First-principles data

Task: estimate the SCAN result for high-temperature hexagonal BaAl2O4.
Answer: volume per atom 14.8 Å³/atom
In experiments on it, the volume is 14.82 Å³/atom (diffraction).

Task: estimate the optB86b-vdW result for Ge2Sb2S5 in P-3m1.
Answer: volume per atom 22.6 Å³/atom

Task: estimate the PBEsol+Gutzwiller with U = 8.5 eV result for rhombohedral Ni2Cu3 in R-3m, rhombohedral (u: 8.5, bands: pbesol).
Answer: quasiparticle mass renormalisation m*/m_DFT within the Gutzwiller approximation (GA) 1.00, Gutzwiller linear specific-heat coefficient γ per f.u. 3.8 mJ/(mol K²) and √⟨m_z²⟩ on the most magnetic site (DFT+Gutzwiller) 0.54 Bohr magnetons

Q: What does r²SCAN+rVV10 give for orthorhombic Pt4CuSb3 in Pbam, orthorhombic?
A: The E_form is -0.16 eV per atom.

Task: estimate the PBEsol result for monoclinic VCo3Pd2 in C2/m, monoclinic.
Answer: net magnetic moment μ 0.68 Bohr magnetons per atom

Task: estimate the r²SCAN result for Rb6MgSi8 in Pa-3.
Answer: E_form -0.10 eV per atom

Q: What does HSE06 give for orthorhombic InGaV2O6 in Pna21, orthorhombic?
A: The largest atomic magnetic moment is 1.49 Bohr magnetons, the saturation magnetisation μ_0M_s is 0.00 T and the energy of the lowest non-ferromagnetic order relative to the ferromagnetic state is -13 meV per magnetic atom.

Task: estimate the HSE06+D3 result for PtGa2SiS6 in P21/c.
Answer: calculated smallest valence-to-conduction band separation at the same k-point 2.48 eV and D_calc 4.68 g/cm^3